Formula, Symmetry, Case, Theory, Result, observed
anti-La2O3-type Mg₃N₂, -, -3% (11-20) biaxial strain, r²SCANh, computed Eg (direct) 3.178 eV, unstrained Mg3N2 (Ia-3): band gap = 2.8 eV
In₃S₄, P-43m, -, HSE12s, computed band gap Eg 0.00 eV, -
Ti₂Te, P6₃/mmc, -, HSE06, volume per atom 19.7 Å^3/atom, -
Rb₂GeSb₂, Ibam, -, LDA, computed Eg (direct) 0.344 eV, -
PbLa, Pm-3m, -, HSE06, enthalpy of formation -0.63 eV per atom, -
Sn₃PbMg₄Ba₂, P-4m2, keeping the Ba₂Mg₄GaSn₃ lattice, PBEsol, electronic DOS in a window of about ±0.2 eV centered on the Fermi energy 0.180 states/eV per atom, -
SnSi3C2Ge2, Cm, -, PET-OMat-S (machine-learned potential), arithmetic mean of the Voigt and Reuss shear moduli 27.21 GPa; VRH-averaged elastic modulus E 73.73 GPa; Voigt-Reuss-Hill Poisson ratio ν_VRH 0.355; vL (polycrystal) 5.075 km s⁻¹; polycrystalline shear wave velocity 2.408 km s⁻¹; elastic Debye temperature θD 317.1 K, -
HfCa₂O₄, I4/mmm, -, PBEsol, hole conductivity effective mass (directional harmonic mean) 1.357 mₑ, -
Ru₈Mn₄SbAs₃, Pm-3m, "uniaxially strained by -2.25% along [001], zero transverse strain", r2SCAN, "electronic DOS in a window of about ±0.4 eV centered on the Fermi energy 0.504 states/eV per atom; DOS spin polarization near EF 89.20 %; maximum atom-resolved spin moment 3.694 μB; elastic strain energy 8.371 meV per atom; σ (uniaxial, tension positive) -8.627 GPa", -
Fe₂NbTi₃, P4/mmm, -, HSE06, computed band gap Eg 0.00 eV, -
Zr2Hf2S7Se, Cm, at 4 GPa, SG4, volume per atom 20.8 Å^3/atom, -
Pd₃Y₂Zn, P4/mmm, -, r2SCAN, volume per atom 19.0 Å^3/atom, -